DFT-r2SCAN gives MnCo₄B₂P in I4/mcm, #140 a ΔH_f of -0.3 eV/atom. r²SCAN+rVV10 predicts that alpha-TiNBr in Pmmn, #59 has a ΔH_f of -1.6 eV/atom. DFT-r2SCAN predicts that BaCdTl in Pnma, #62 has a ΔH_f of -0.5 eV/atom. DFT-r2SCAN gives SrCa₂MgSn₂ in I4̄2d, #122 a ΔH_f of -0.6 eV/atom. DFT-r2SCAN predicts that Li₂TcO₃ in C2/c, #15 has a ΔH_f of -2.0 eV/atom. rev-vdW-DF2 gives GeSiHF₇ in R3m, #160 a ΔH_f of -2.4 eV/atom. r²SCAN+rVV10 predicts that BaCrSiS₄ in I4̄, #82 has a ΔH_f of -1.3 eV/atom. r²SCAN+rVV10 gives YCrN2 in R-3m a ΔH_f of -1.4 eV/atom. DFT-PBE predicts that CsLiWO₄ in F4̄3m, #216 has a ΔH_f of -2.3 eV/atom. r²SCAN+U predicts that NiMnCl₄ in Fdd2, #43 has a ΔH_f of -1.3 eV/atom. DFT-r2SCAN predicts that Sm₂Co₁₅Ga₂ in R3̄m, #166 has a ΔH_f of -0.1 eV/atom. DFT-PBE predicts that AsP in P2₁3, #198 has a ΔH_f of 0.1 eV/atom. DFT-r2SCAN predicts that LiAlO₂ in C2/m, #12 has a ΔH_f of -2.9 eV/atom. Experiment gives LiAlO2 (P41212) a formation enthalpy of -1190 kJ/mol (298 K, Kubaschewski's thermochemical tables). DFT-r2SCAN gives ZrNb₃ in Cmme, #67 a ΔH_f of 0.1 eV/atom. DFT-r2SCAN gives Mn₉O₈Cl₂ in R3̄m, #166 a ΔH_f of -1.8 eV/atom. DFT-r2SCAN predicts that YCoH₆ in R3̄m, #166 has a ΔH_f of -0.4 eV/atom. DFT-r2SCAN predicts that Mn₂NiAu₂ in I4/mmm, #139 has a ΔH_f of -0.2 eV/atom. r²SCAN+rVV10 predicts that Cr₃TeCl₇ in P3m1, #156 has a ΔH_f of -1.4 eV/atom. DFT-r2SCAN gives FeNi3Al2Si2 in P1 a ΔH_f of -0.5 eV/atom. r²SCAN+rVV10 predicts that CaCr₂O₆ in C2/c, #15 has a ΔH_f of -2.3 eV/atom. DFT-r2SCAN predicts that CoFe₂Se₄ in Pban, #50 has a ΔH_f of -0.3 eV/atom. DFT-r2SCAN predicts that ThScPt₂In in P4₂/mnm, #136 (no spin) has a ΔH_f of -1.1 eV/atom. DFT-r2SCAN gives BaCa₂F₆ in C2/c, #15 a ΔH_f of -4.2 eV/atom. DFT-r2SCAN gives ScMgPtAu in F4̄3m, #216 a ΔH_f of -0.9 eV/atom. DFT-r2SCAN gives Eu2As2O7 in C2/m a ΔH_f of -2.2 eV/atom. PBE+D3 predicts that ScTiAsSe₂ in R3m, #160 has a ΔH_f of -1.2 eV/atom. DFT-r2SCAN predicts that α-LiFeO2-type LiInO₂ has a ΔH_f of -1.9 eV/atom. r²SCAN+rVV10 gives U₂AsSe in C2/c, #15 a ΔH_f of -1.3 eV/atom. DFT-r2SCAN gives Gd2Sb in I4/mmm a ΔH_f of -1.0 eV/atom. DFT-PBE gives LiBr·H₂O in Pmma, #51 a ΔH_f of -1.3 eV/atom. In the lab, LiBr(H2O) (phase not stated) shows a formation enthalpy of -662.3 kJ/mol, or -1.373 eV/atom (298.15 K). DFT-r2SCAN predicts that RbPF₆ in P6₃mc, #186 has a ΔH_f of -3.0 eV/atom. r²SCAN+rVV10 gives AlHSe in C2, #5 a ΔH_f of -0.6 eV/atom.